Computed values

r2SCAN predicts that Pd12Cu4S7 (I-43m) has a V/N of 15.5 Å3/atom.
PBEsol gives B2 cobalt aluminide (Pm-3m) a V/N of 11.2 Å3/atom.
r2SCAN predicts that AgSb2O6 (C2/c) has a V/N of 12.9 Å3/atom.
r2SCAN+rVV10 gives In4HgTe7 (C2) a V/N of 35.5 Å3/atom.
r2SCAN gives Mg7HfSn7GeF48 (P1) a V/N of 13.8 Å3/atom.
r2SCAN predicts that VTi3C3N (Pm-3m) has a V/N of 9.6 Å3/atom.
r2SCAN predicts that AuWTa2 (P4/nmm) has a V/N of 17.2 Å3/atom.
r2SCAN predicts that Zr4Tl2N3 (R-3m) has a V/N of 16.2 Å3/atom.
r2SCAN+U predicts that Mn4O7 (R-3) has a V/N of 11.2 Å3/atom.
HSE06 gives In2SiO5 (P-1) a V/N of 12.3 Å3/atom.
r2SCAN+U gives ordered W0.5Mo0.5O3 (P21/c) a V/N of 14.0 Å3/atom.
r2SCAN predicts that trirutile WCr2O6 has a V/N of 10.3 Å3/atom. In experiments on WCr2O6 (P42/mnm), the volume is 10.35 Å³/atom (diffraction).
HSE06 predicts that In7Ga16ReN24 (Pm) has a V/N of 12.5 Å3/atom.
r2SCAN predicts that RbCuF3 (Pm-3m) has a V/N of 13.5 Å3/atom.
r2SCAN predicts that ordered TaCoGe0.5Si0.5 (P-4m2) has a V/N of 14.8 Å3/atom.
r2SCAN gives CaYBO6C (P2/c) a V/N of 12.2 Å3/atom.
rev-vdW-DF2 gives ScOI (Pmmn) a V/N of 23.0 Å3/atom.
r2SCAN predicts that LiCa9PbCuNi4Si8O32 (P1) has a V/N of 12.6 Å3/atom.
r2SCAN+rVV10 predicts that ZnMg2O3 (Fddd) has a V/N of 9.4 Å3/atom.
r2SCAN predicts that TaPt5Mg5CuLa12O36 (P-1) has a V/N of 12.6 Å3/atom.
r2SCAN+rVV10 gives B5As3S3 (Pna21) a V/N of 13.9 Å3/atom.
PBEsol gives IrZrSi (Pnma) a V/N of 15.8 Å3/atom.
r2SCAN gives cubic hafnium tungstate a V/N of 17.5 Å3/atom.
r2SCAN gives cubic perovskite NiCaH3 a V/N of 8.6 Å3/atom. As measured, it has a volume of 8.96 Å³/atom (diffraction).
r2SCAN predicts that PtNi2Co3 (C2/m) has a V/N of 11.6 Å3/atom.
r2SCAN predicts that Sc2TeSe2 (R-3m) has a V/N of 27.4 Å3/atom.
r2SCAN+U gives SnMn4Ca27O32 (Cmmm) a V/N of 13.5 Å3/atom.
r2SCAN predicts that HfCuCsSe3 (Cmcm) has a V/N of 26.8 Å3/atom.
r2SCAN+D4 predicts that Sb2Te3 (Pnma) has a V/N of 34.1 Å3/atom. When Sb2Te3 (R-3m) is measured, the volume is 31.24 Å³/atom (diffraction).
r2SCAN+rVV10 gives AlCr2N3 (P-3m1) a V/N of 8.6 Å3/atom.
HSE06+D3 predicts that GaLiRbCsAs2 (Pbcm) has a V/N of 25.6 Å3/atom.
r2SCAN predicts that MoNbHfN3 (R3) has a V/N of 10.9 Å3/atom.